Calculated properties

PBEsol+DMFT gives HfNi4S4 (I-42m, No. 121) a calculated energy gap of 0.0 eV.
PBEsol+DMFT gives K2MnGeF6 (R-3, No. 148) (-2% isotropic strain within the (0001) plane) a calculated energy gap of 5.2 eV.
WC predicts that Lu2SSe2 (C2, No. 5) has a calculated energy gap of 1.1 eV.
r²SCAN predicts that Ir2SbAsS2 (P21) (+2.25% shear strain between [100] and [010]) has a calculated energy gap of 1.5 eV.
In experiments on unstrained TaSe2 (P63/mmc), the band gap is 0 eV (a metal, no gap). HSE06+D3(BJ) gives 6R-TaSe2 (R3m, No. 160) (ε_[11-20] = -1%, uniaxial) a calculated energy gap of 0.0 eV.
HSEsol predicts that FeCo4Pt6Rh (Pmm2) has a calculated energy gap of 0.0 eV.
Experimentally, unstrained AgInSe2 (chalcopyrite, I-42d) has a band gap of 1.24 eV (300 K). HSE06 gives tetragonal AgInSe2 (ε_[001] = +2.4%, uniaxial) a calculated energy gap of 1.0 eV.
WC gives PtAgCuAl (Pmmm, No. 47) (+1.6% isotropic strain within the (001) plane) a calculated energy gap of 0.0 eV.